{"formula": "LaRhPdAu", "sg": "Pmmm", "xc": "DFT (LDA)", "calculated E_gap [eV]": 0.0}
{"formula": "NaLi2S9", "sg": "Imm2", "xc": "HSEsol", "calculated E_gap [eV]": 0.0}
{"formula": "Li4SrAs2", "sg": "R-3m", "xc": "r2SCANh", "calculated E_gap [eV]": 1.7}
{"formula": "Ta2NbMoC3", "sg": "R3m", "xc": "DFT-HSE06", "calculated E_gap [eV]": 0.0}
{"formula": "VMnGa", "sg": "I4mm", "case": "lattice parameters set to VMnAl values", "xc": "DFT-PBEsol", "calculated E_gap [eV]": 0.0}
{"formula": "Lu2O2S", "sg": "P6_3/mmc", "case": "lattice parameters set to Sc2O2S values", "xc": "sX-LDA", "calculated E_gap [eV]": 3.9, "measured": "Lu2O2S (P-3m1): optical gap = 4.48 eV (at an unstated temperature, by diffuse reflectance, on a powder)"}
{"formula": "pyrochlore Lu2V2O7", "sg": "Fd-3m", "case": "under 6 GPa", "xc": "DFT-HSE06", "remark": "doubtful", "calculated E_gap [eV]": 2.1}
{"formula": "PbHgSe2", "sg": "R3m", "xc": "DFT-HSE06", "calculated E_gap [eV]": 1.1}